Simulation summary

compound  space group  system  method  remark  calculated smallest direct gap [eV]  experimental value
hexagonal GaInO3  -  -  PBE  -  1.787  GaInO3 (β-Ga2O3 type, C2/m): band gap = 3.3 eV (approximate)
alpha-NaFeO2-type potassium bismuth sulfide  -  -  HSE06@PBE  -  2.452  KBiS2 (alloy, Fm-3m): band gap = 1.23 eV (diffuse reflectance)
HfNCl  Pmmn  sheet, 2 layers  PBE0@PBE  -  4.028  bulk HfNCl (R-3m): smallest direct gap = 4.0 eV (powder, optical spectroscopy)
Bi2Sb2SeTe5  Pm  -  rVV10  doubtful: the gap is so narrow that the bands may be crossed or inverted  0.076  -
ScSbSe2Te  R3m  -  PBE+D3(BJ)  -  0.658  -
Al2O3 (alumina)  R-3  (11-20) slab, 9.6 Å thick layer  HSE06@PBE  -  5.479  bulk Al2O3 (α (sapphire), R-3c): band gap = 8.8 eV
In2SeS  P6_3mc  -  r²SCAN+D3(BJ)  -  1.057  -
ZrSSe  P3m1  -  LDA  -  1.137  -
ZnP2 (zinc diphosphide)  -  film, in (001) orientation,, ~14 Å thick, outermost P replaced by As  PBE0@PBE  -  3.141  -
ZnCd3Se2Te2  P3m1  -  PBE  doubtful: the gap is so narrow that the bands may be crossed or inverted  0.042  -
antifluorite dicalcium silicide  -  (111) slab, 16.6 Å thick layer  r²SCAN+D3(BJ)  -  0.941  bulk Ca2Si (Pnma): band gap = 0.9 eV (298 K)
Cd2MgSeTe2  P3m1  (11-20) slab, 9.1 Å thick layer  HSE06@PBE  -  2.361  -
Zn3CdS4  -  film, in (11-20) orientation,, thickness: approx. 8 Å, indexing: ordered cell  revPBE  -  2.355  -
Ta2O5  Pmmn  (010) surface, 19.5 Å film  HSE06@PBE  -  3.791  bulk Ta2O5 (Amm2): band gap = 4.0 eV (powder, diffuse reflectance)
SiGeO4  Cmmm  (100) slab, 6.1 Å thick layer  PBE0@PBE  -  5.547  -
Bi2Te3  R-3m  sheet, 1 layer  LDA (VWN)  -  1.218  bulk Bi2Te3 (R-3m): smallest direct gap = 0.18 eV
2H-silicon  -  (0001) slab, 12.7 Å film with H-terminated surfaces  HSE06@PBE  -  1.932  bulk Si (diamond, Fd-3m): smallest direct gap = 3.4 eV (approximate)
PbCdO2  P2_1/m  (010) slab, 6.0 Å thick layer  HSE06@PBE  -  3.267  -
Si2GeN4  P2_1/m  -  HSE06@PBE  -  5.139  -
InCl (indium(I) chloride)  Cmcm  (001) slab, 13.4 Å thick layer  HSE06@PBE  -  2.359  -
WZ aluminum arsenide  -  (10-10) slab, 10.4 Å thick layer  HSE06  -  2.411  bulk AlAs (F-43m): smallest direct gap = 3.0 eV (298 K)
BaZnPF  P4/nmm  (100) surface, 4.2 Å film  HSE06@PBE  -  1.943  -
α-quartz silica  -  (0001) slab, 5.4 Å thick layer  HSE06@PBE  -  5.556  bulk SiO2 (P42/mnm): optical gap = 8.75 eV (single crystal, 290 K, optical absorption threshold)
Pb2SSe  R-3m  (11-20) slab, 8.5 Å thick layer  HSE06  -  1.821  bulk PbS0.5Se0.5 (alloy, Fm-3m): band gap = 0.33 eV (300 K)
HfO2 (hafnium oxide)  -  film, in (001) orientation,, ~8 Å thick, outermost Hf replaced by W  HSE06@PBE  -  1.556  -
Sc2Se2Te  R-3m  -  r2SCAN  -  1.736  -
Mo2S3Se  P2_1/m  -  HSE06@PBE  -  1.847  -
YScInN3  P3m1  (11-20) surface, 10.1 Å film  BLYP  -  1.003  -
ZnMgI4  P2/m  -  r²SCAN+D3(BJ)  -  2.813  -
SnGeSeTe  Pm  atomically thin sheet, N = 2 layers  GLLB-SC  -  1.337  -
gamma-lithium aluminate  -  (001) slab, 7.9 Å thick layer  HSE06@PBE  -  5.418  -
Al2PAs  P3m1  (11-20) slab, 11.8 Å thick layer  HSE06  -  2.316  -